Computed values

compound, symmetry, system, expt., functional, volume per atom [Å^3/atom]
Na2PdP, "R3m, no. 160", -, -, r2SCAN meta-GGA, 19.2
ZnP4, P41212, -, -, r2SCAN meta-GGA, 18.3
D019 MoIr3, -, -, volume 14.29 Å³/atom (diffraction), r2SCAN meta-GGA, 14.4
CuSiB6S2, "C2/m, no. 12", -, -, r²SCAN+rVV10, 11.6
SrNiCuGe2, I-4m2, -, -, r2SCAN meta-GGA, 18.0
La2AuO2F3, "P-3m1, no. 164", -, -, HSE06 hybrid DFT, 16.1
RbNaZn2P2, "P-3m1, no. 164", -, -, LAK, 23.4
Th6MgZnC2, "Fm-3m, no. 225", -, -, r2SCAN meta-GGA, 26.3
RbZn4AsP2, "P4/mmm, no. 123", -, -, r²SCAN+rVV10, 20.9
LiYTe2, P-3m1, -, -, r2SCAN meta-GGA, 29.0
Tl2HgTe4, "I-42d, no. 122", no spin, -, r²SCAN+rVV10, 35.2
LaCuSe2, P21/c, -, volume 23.06 Å³/atom (diffraction), r²SCAN+rVV10, 22.9
UPtGe, "Pnma, no. 62", -, UPtGe (Imm2): volume 19.49 Å³/atom (diffraction), GGA-PBE, 19.6
K2O2, P63/mmc, -, K2O2 (Cmce): volume 19.10 Å³/atom (diffraction), GGA-PBE, 18.9
MnSbSe2I, "C2/m, no. 12", -, "volume 27.15 Å³/atom (153 K, diffraction)", r²SCAN+rVV10, 27.0
tungstia, "P6mm, no. 183", -, WO3 (P21/c): volume 13.22 Å³/atom (diffraction), r2SCAN meta-GGA, 15.2
CoRuI5, C2/m, -, -, r²SCAN+U+rVV10, 32.0
Na4NiO4, "Cmcm, no. 63", -, -, r2SCAN meta-GGA, 13.6
copper iron diselenide, "P-42m, no. 111", -, CuFeSe2 (P-42c): volume 21.12 Å³/atom (diffraction), r2SCAN meta-GGA, 21.5
La4BiO4Br, "Cmmm, no. 65", -, -, r2SCAN meta-GGA, 22.5
URePN, "P4/nmm, no. 129", -, -, r2SCAN meta-GGA, 15.5
CaCO3, Ama2, -, "volume 12.51 Å³/atom (293 K, diffraction)", GGA-PBE, 12.8
NaRh4S8, "R3m, no. 160", -, -, r2SCAN meta-GGA, 21.8
PBrCl3, "Cm, no. 8", -, -, r²SCAN+D4, 30.9